Simulation summary

ordered Sn0.25Ge0.75 (P2/m), (100) surface, 6.8 Å film, hydrogen-capped by HSE06 (remark: doubtful: a label or description may not fit the structure that was computed) → calculated smallest direct gap 0.713 eV
Ag3Te2 (P-421m), (101) surface, 8.3 Å film by r2SCAN (remark: doubtful: this method may have relaxed the cell to another structure than the given one) → density of states within about 0.2 eV of the Fermi level 0.573 states/eV per atom
Te (P212121), (010) surface, 8.5 Å film by PBEsol → electron affinity 4.3 eV; vs measured: Te (P3121): electron affinity = 4.6 eV
Al2SiSe (I-42d), point defect Ge_Si, 1 in 8 by r²SCAN+SOC → substitution energy -0.3 eV
In7As5Sb2 (Immm), point defect V_In^{0} (site 3 of 4), 28-atom cell, from the pure elements by HSE06 (remark: doubtful: it includes the strain energy of another functional's geometry) → defect formation energy 1.8 eV
Mg6ZnAl intermetallic (C2/m) by SCAN → density of states within about 0.4 eV of the Fermi level 0.374 states/eV per atom
zircon (ZrSiO4), point defect Ta_Zr, 1 in 8 by HSE06 → calculated widest gap near the Fermi level 4.234 eV, calculated gap between filled and empty levels 2.166 eV, net spin moment of the cell 1 μB, largest spin moment on one atom 0.778 μB; vs measured: undoped ZrSiO4 (I41/amd): band gap = 7.1 eV (estimate from synchrotron-excited luminescence spectra)
CrSCl (P3m1), sheet, 3 layers by HSE06 → largest spin moment on one atom 3.018 μB
AgCuAl (I4mm), (100) surface, 7.8 Å film by r2SCAN → density of states within about 0.2 eV of the Fermi level 0.298 states/eV per atom
Ba2LaNbO6 (C2/m) by PBEsol → lattice constant a 10.43 Å, lattice constant b 6.040 Å, lattice constant c 6.132 Å
LaVOSe2 (C2/m), (010) surface, 5.8 Å film by r2SCAN → mean distance to the nearest neighbour 2.289 Å, distance between the film's outermost nuclei 4.484 Å, shortest distance between two atoms 1.707 Å
magnesium yttrium nitride (MgY3N) (R-3c), (10-10) surface, 3.9 Å film by r2SCAN → surface energy 1.1 J/m2
HfZr3Co4Ni4In4 (P-43m) by r2SCAN → net moment 0.5 μB/atom
Pt2Au intermetallic (I4/mmm), (100) surface, 7.0 Å film by r2SCAN → work function 5.0 eV
strontium tungsten oxide (SrW2O6) (C2/m) by r2SCAN → volume 14 Å³/atom
zirconium molybdenum oxide (ZrMo2O8) (C2/m), point defect Sc_Zr, 1 in 4 by HSE06 (remark: doubtful: it includes the strain energy of another functional's geometry) → substitution energy 2.8 eV